DFT results

| Crystal | Symmetry | Case | Functional | Remark | Theoretical min. direct gap [eV] | measured |
|---|---|---|---|---|---|---|
| (100) tetragonal Ba2YO3F surface | P4/nmm | film 10.8 angstroms in thickness | BLYP | doubtful | 3.007 | - |
| monoclinic Li2CaI4 | C2/m | - | HISS+SOC | - | 5.219 | - |
| Pb2CGe | R3m | (11-20) surface, 4.0 Å film | PBEsol | - | 0.498 | - |
| (010) monoclinic RbLiCdS2 surface | C2/m | film 4.2 angstroms in thickness | HISS | - | 3.752 | - |
| (110) orthorhombic strontium carbonate surface | Ama2 | film 10.7 angstroms in thickness | HISS | - | 6.655 | - |
| InCu3O2 | Cmce | (110) surface, 9.2 Å film | PBEsol | - | 0.664 | - |
| orthorhombic YTaN2O | Pmc21 | - | LDA | - | 2.559 | YTaN2O (alloy, Pnma): band gap = 2.1 eV (diffuse reflectance) |
| rhombohedral Cs4BeP2 | R-3m | - | PBEsol | - | 1.514 | - |
| KBH4 | P42/nmc | - | PBEsol | - | 5.784 | - |
| (001) orthorhombic Sc2InN3 surface | Pmmn | film 9.6 angstroms in thickness | HSE06 | - | 0.594 | - |
| monoclinic LiAlP2S6 | C2/c | nanosheet, 2L | HSE06+D3 | - | 4.030 | - |
| InAuZrTe3 | P21/m | (010) surface, 4.1 Å film | HISS | - | 1.970 | - |
| AgBSe2 | P-1 | - | v2-sregTM | - | 1.201 | - |
| (11-20) trigonal ordered Mg0.25Cd0.75S0.25Te0.75 surface | P3m1 | film 11.1 angstroms in thickness | N12-SX | - | 2.402 | - |
| (110) tetragonal SrSiAs2 surface | I-42d | film 10.1 angstroms in thickness | HSE06 | - | 2.087 | - |
| (11-20) rhombohedral ordered Ga0.4Al0.6As0.4Sb0.6 surface | R3m | film 4.2 angstroms in thickness | HSE12s | - | 2.140 | - |